| formula | space group | case | method | result | measured |
|---|---|---|---|---|---|
| SrHgSnS4 | Ama2, #40 | - | r2SCAN+rVV10 | formation energy -1.01 eV/atom | - |
| Fe2GaVO6 | R3, #146 | - | r2SCAN+U | density 5.41 g/cm³; energy above competing phases 29 meV/atom | - |
| CaGa2Se4 (calcium selenogallate) | I422, #97 | - | r2SCAN+rVV10 | volume 24.8 Å³/atom | CaGa2Se4 (Fddd): volume 25.00 Å³/atom (diffraction) |
| Zr3SbH | P63/mmc, #194 | - | r2SCAN meta-GGA | density 7.39 g/cm³; energy above competing phases 162 meV/atom; cohesive energy 4.87 eV/atom; states at Fermi level 1.01 per eV per atom | - |
| Cs2NaCo(CN)6 (dicesium sodium hexacyanocobaltate) | Fm-3m, #225 | - | r2SCAN+rVV10 | net magnetic moment 0.00 μB/atom | - |
| MgSn2F6 | P21/c, #14 | - | HSE06 hybrid DFT | computed least direct gap 5.06 eV | - |
| KLiS | P4/nmm, #129 | - | r2SCAN meta-GGA | shear modulus 19.1 GPa; Young's modulus 47 GPa | - |
| Li4SrBi2 | R-3m, #166 | - | DFT (PBE) | volume 24.8 Å³/atom | - |
| KCu4S3 | P63/mmc, #194 | - | r2SCAN meta-GGA | density 4.66 g/cm³; energy above competing phases 29 meV/atom; cohesive energy 3.66 eV/atom; states at Fermi level 0.50 per eV per atom | KCu4S3 (tetragonal, P4/mmm): density 4.565 g/cm³ (X-ray density) |
| Mg2FeRh3S8 | R3m, #160 | - | r2SCAN meta-GGA | formation energy -0.84 eV/atom | - |
| Li2CuRe3O12 | I422, #97 | - | r2SCAN meta-GGA | density 2.18 g/cm³; energy above competing phases 35 meV/atom; cohesive energy 5.32 eV/atom | - |
| K2Pd3S4 | Fmmm, #69 | - | HSE06 hybrid DFT | formation energy -0.87 eV/atom | - |
| Zr2AlSi2 | Immm, #71 | - | r2SCAN meta-GGA | density 5.14 g/cm³; cohesive energy 5.65 eV/atom; states at Fermi level 0.407 per eV per atom | - |
| CaMnF3 | Pm-3m | - | r2SCAN+U | largest atomic moment 5.31 μB; magnetisation 0.00 T; lead of parallel spins over the best other order -64 meV per magnetic atom | - |
| Fe5Al4 | I4/mmm, #139 | non-spin-polarized | r2SCAN meta-GGA | volume 11.9 Å³/atom | - |
| MnMoO4 | F-43m | - | r2SCAN+U | net magnetic moment 0.00 μB/atom | - |